Experiment gives In3S4 (Fd-3m) a volume of 22.02 Å³/atom (diffraction). a learned potential, on a structure that the potential relaxed and DFT didn't predicts that orthorhombic In3S4 (Cmmm) has a mean atomic volume of the structure optimised with a machine-learned potential and not with DFT of 21.98 Å^3/atom, a formation energy from a machine-learning potential on its own relaxed structure without DFT relaxation of -0.666 eV/atom and a MLIP energy above competing phases (MLIP-relaxed structure, no DFT relaxation) of 67 meV atom⁻¹.

r²SCAN gives a (021)-oriented surface of orthorhombic NbZn2Ga (Cmcm) a γ_surf of 1.37 J m⁻².